Computed values

Mg4PdAg2 in R-3m, rhombohedral by r2SCAN meta-GGA -> phonon-limited basal-plane resistivity at 300 K 6.547 uOhm cm, e-ph resistivity at 300 K (I ∥ c) 9.995 uOhm cm, electron-phonon interaction constant lambda 0.252, electron MFP at 300 K 17.82 nm
CdHgZn4S6 in P3m1, trigonal by PET-OMat-S (machine-learned potential) -> mean atomic volume 22.2 Å^3/atom
OsHBr6 in C2/m, monoclinic, under 4 GPa by r²SCAN+D3(BJ) -> distance from osmium to the furthest atom in its first coordination sphere 2.489 Å, volume strain εV -15.54 %
Si3Sb4 in P6_3/m, hexagonal by r²SCAN+SOC -> mean atomic volume 32.4 Å^3/atom
SrLaSbS in R3m, rhombohedral, constrained to the SrLaAsS lattice by GGA-PBEsol -> electronic density of states near the Fermi level (within about 0.2 eV) 0.144 states/eV per atom
Hf4ZrN4 in I4/m, tetragonal by GGA-PBEsol -> cell length a 7.145 Å, c lattice constant 4.496 Å, crystallographic density Dx 12.46 g cm⁻³, average distance from each atom to its closest neighbor 2.192 Å
La3Y3Hg3Mg2Al in Imm2, orthorhombic by GGA-PBEsol -> wavenumber of the lowest-lying optical phonon at the Brillouin zone centre (negative if imaginary) 30.26 cm^-1
Ca2PdH4 in I4/mmm, tetragonal by TASK -> electron band mass 0.26 m_e
AgGaP2Se5S in P1, triclinic by r²SCAN+D3(BJ)-ATM+SOC -> mean atomic volume 23.4 Å^3/atom
Cs2TlTaSe4 in I-42m, tetragonal by GGA-PBEsol -> highest Γ-point phonon frequency of the simulation cell 273.5 cm^-1
Hf5ZrAs8 in I-4, tetragonal by GGA-PBEsol -> B0 129 GPa
Zr2Ni2AlSb in I-42d, tetragonal by GAM (remark: doubtful) -> hole effective mass mh* harmonically averaged over directions 0.877 m_e
Ca4Ag3AuAs4 in Imm2, orthorhombic by GGA-PBEsol -> wavenumber of the lowest-lying optical phonon at the Brillouin zone centre (negative if imaginary) -45.51 cm^-1
TaS2 in R-3m, rhombohedral by optB86b-vdW -> mean atomic volume 19.6 Å^3/atom [experiment: TaS2 (Fmm2): volume = 35.06 Å³/atom (diffraction)]
brownmillerite Sr2In2O5, [001] axis strained uniaxially by +2% by r2SCAN meta-GGA -> static k value 13.2
InGa2AlSb2As2 in Cm, monoclinic by PBE0+SOC -> wavenumber of the lowest-lying optical phonon at the Brillouin zone centre (negative if imaginary) 50.48 cm^-1
Pb2Zn2S3Te in Pm by GGA-PBEsol -> electron band mass 0.41 m_e
ferroelectric LiNbO3, +2% biaxial strain in (0001), no Poisson relaxation by BLYP -> strain energy 5.942 meV/atom, mean in-plane stress (negative in compression) 4.036 GPa
TiSi3C4 in P3m1, trigonal, [0001] axis strained uniaxially by +2.4% by r2SCAN meta-GGA -> cell length a 3.117 Å, c lattice constant 10.65 Å, crystallographic density Dx 3.340 g cm⁻³, average distance from each atom to its closest neighbor 1.917 Å, shortest C–neighbor distance in the first coordination shell 1.900 Å, distance from carbon to the furthest atom in its first coordination sphere 2.124 Å
Sr2AgZn in P4/mmm, tetragonal by r2SCAN meta-GGA -> ΔHf -0.19 eV per atom
InGeAlTe3 in P3m1 by LAK (remark: doubtful: it relaxed to a cell whose proportions differ from the given one's by over 8%) -> ΔHf -0.18 eV per atom
Ba4SeS5 in Cm by GGA-PBEsol -> average ε∞ 6.780, zero-frequency electronic refractive index (directional average) 2.604
NiB4 in R-3m, -1% biaxial strain in the (0001) plane by GGA-PBEsol (remark: without LO-TO splitting) -> highest phonon wavenumber at q = 0 (without LO–TO splitting) 959 cm^-1
ScInN2 in Cmmm, orthorhombic by r2SCAN meta-GGA -> mean atomic volume 12.1 Å^3/atom
SrGeNb2O8 in C2/m, monoclinic by HSE06 hybrid DFT -> shortest Ge–neighbor distance in the first coordination shell 1.848 Å, distance from germanium to the furthest atom in its first coordination sphere 1.904 Å
SrCdAsI in R-3m, rhombohedral, +2% biaxial strain in (0001), no Poisson relaxation by r²SCAN+D3(BJ) -> wavenumber of the lowest-lying optical phonon at the Brillouin zone centre (negative if imaginary) 27.77 cm^-1
WSSe in P-3m1, trigonal, -2.4% biaxial strain in (0001), no Poisson relaxation by rev-vdW-DF2 -> strain energy 20.13 meV/atom, mean in-plane stress (negative in compression) -6.946 GPa
NaLiMgS2 in P3m1, trigonal by TASK -> electron band mass 0.35 m_e
CsFeF6 in R-3m, rhombohedral by LDA+U -> net magnetization 0.38 Bohr magnetons per atom
Rb2SrMgBi2 in P-4m2 by GGA-PBEsol -> B0 18 GPa
Co2HfSi2 in I4/mmm, +3% biaxial strain in the (100) plane by r2SCAN meta-GGA -> electronic density of states near the Fermi level (within about 0.2 eV) 0.431 states/eV per atom, polarization-averaged intraband plasma energy 4.456 eV, ρ × λ (directional average) 12.80 10⁻¹⁶ Ω m², strain energy 25.99 meV/atom, mean in-plane stress (negative in compression) 10.12 GPa
chalcopyrite-type ZnGeP2, (001) biaxial strain, ε = +3.6% by GW (G₀W₀@r²SCAN) -> calculated direct band gap 1.603 eV [experiment: unstrained ZnGeP2 (chalcopyrite, I-42d): smallest direct gap = 2.37 eV (298 K)]